First-principles data

L12-ordered CoPt3 by r2SCAN meta-GGA -> mean atomic volume 14.5 Å^3/atom [observed: volume = 14.06 Å³/atom (diffraction)]
RbGaS2 (space group Ama2) by HSE06 hybrid DFT -> mean atomic volume 33.0 Å^3/atom [observed: RbGaS2 (C2/c): volume = 26.01 Å³/atom (293 K, diffraction)]
trigonal Mg2ZnAs2 (space group P3m1, #156) by r2SCAN meta-GGA -> mean atomic volume 20.0 Å^3/atom
rhombohedral RbCsKCu3P2 (space group R-3m, #166), superlattice, 2/2 stacking by PET-OMat-S+D3(BJ) (machine-learned potential) -> mean atomic volume 25.0 Å^3/atom
hexagonal LaAgPb (space group P63mc, #186) by r2SCAN meta-GGA -> mean atomic volume 27.6 Å^3/atom
tetragonal Mo2B (space group I4/mcm, #140) by r²SCAN+SOC -> mean atomic volume 12.1 Å^3/atom [observed: volume = 12.15 Å³/atom (diffraction)]
monoclinic Ba2CPNIBr (space group Pm, #6), superlattice, 2/2 stacking by r2SCAN meta-GGA -> mean atomic volume 32.7 Å^3/atom
rhombohedral Nb3TaTiMo2 (space group R-3m, #166), superlattice, 2/2 stacking by BEEF-vdW -> mean atomic volume 17.3 Å^3/atom